DFT results

| Compound | Space group | Method | Remark | Enthalpy of formation [eV per atom] | observed |
|---|---|---|---|---|---|
| Na$_2$PbTiO$_4$ | I$\bar{4}$m2 | MACE-MPA-0 (machine-learned potential) | - | -1.97 | - |
| BaSrZrSnO$_6$ | F$\bar{4}$3m | DFT-LDA | doubtful: it includes the strain energy of another functional's geometry | -3.18 | - |
| ordered As$_2$Se$_{0.5}$S$_{0.5}$ | P$\bar{3}$m1 | PBE+D3 | doubtful: it includes the strain energy of another functional's geometry | -0.02 | - |
| GaInNSb | R3m | rev-vdW-DF2 | - | -0.10 | - |
| NiSi$_2$ | I4/mmm | DFT (PBE) | - | 0.03 | NiSi2 (Fm-3m): formation enthalpy -0.325 eV/atom (298 K) |
| AuNiAl4 | Cccm | PET-OMat-S (machine-learned potential) | - | -0.34 | - |
| α-CsPbI$_3$ | - | DFT (PBE) | - | -1.14 | CsPbI3 (Pnma): formation enthalpy -538.9 kJ/mol (solution calorimetry in DMSO) |
| InScAl$_2$N$_4$ | Cm | vdW-DF2 | - | -1.33 | - |
| Ru$_2$PtCoAl$_2$ | P4mm | DFT (PBE) | - | -0.39 | - |
| ScInAlN$_3$ | P3m1 | PET-MAD-S 1.6 (machine-learned potential) | - | -1.12 | - |
| Li$_2$TaVO$_6$ | R3 | vdW-DF | doubtful: it includes the strain energy of another functional's geometry | -2.71 | - |
| alumotantite (AlTaO$_4$) | - | DFT-LDA | doubtful: it includes the strain energy of another functional's geometry | -3.40 | - |
| Mg6CdZnSe8 | C2/m | SCAN | doubtful: it includes the strain energy of another functional's geometry | -1.18 | - |
| ScMnAl$_2$O$_6$ | Pc | PBE+U | - | -3.12 | - |
| ScGaAl$_4$N$_6$ | P3m1 | SevenNet-0 (machine-learned potential) | - | -1.30 | - |
| AsSb$_3$Se$_2$Te$_4$ | Pm | DFT (PBE) | doubtful: it includes the strain energy of another functional's geometry | -0.09 | - |
| WZrSiGe | Pmm2 | r2SCAN meta-GGA | - | -0.16 | - |
| HfMoN$_2$ | P$\bar{6}$m2 | DFT (PBE) | doubtful | -0.78 | - |
| β-Zr$_2$N$_2$S | - | PET-MAD-S 1.6 (machine-learned potential) | - | -2.02 | - |
| Co$_3$NiSi$_8$ | Pm$\bar{3}$m | DFT (PBE) | - | -0.45 | - |
| Sr3Ni2Au6Sn3 | C2/m | DFT (PBE) | - | -0.50 | - |
| WV$_3$O$_8$ | Cmmm | DFT (PBEsol) | doubtful: it includes the strain energy of another functional's geometry | -2.43 | - |
| ordered Sn$_{0.5}$Ge$_{0.5}$ | I$\bar{4}$m2 | PET-MAD-S 1.6 (machine-learned potential) | - | 0.29 | - |
| Sn$_4$Ge$_3$ | C2/m | PW91 | doubtful: it includes the strain energy of another functional's geometry | 0.18 | - |
| CuAu-ordered In$_{0.5}$Ga$_{0.5}$Sb | P$\bar{4}$m2 | DFT (PBEsol) | - | -0.08 | - |
| FeRhGe | P-62m | WC | doubtful: it includes the strain energy of another functional's geometry | -0.18 | - |
| Ga$_6$Al$_2$NP$_7$ | Pm | PBE+D3(BJ) | doubtful: it includes the strain energy of another functional's geometry | -0.43 | - |
| Ge3Sn | Cmmm | DFT (PBE) | doubtful: it includes the strain energy of another functional's geometry | 0.22 | - |
| HfTiSi2 | Pmmm | DFT (PBE) | - | -0.47 | - |
| BN | P6$_3$/mmc | MACE-MPA-0 (machine-learned potential) | - | 0.36 | BN (phase not stated): formation enthalpy -252.4 kJ/mol, or -1.308 eV/atom (298 K) |
| HfSiO$_4$ | P2 | DFT (PBE) | - | -3.03 | HfSiO4 (I41/amd): formation enthalpy -2050 kJ/mol (powder, 298 K, drop solution calorimetry) |
| YLuO$_3$ | P3m1 | SevenNet-l3i5 (machine-learned potential) | - | -3.54 | - |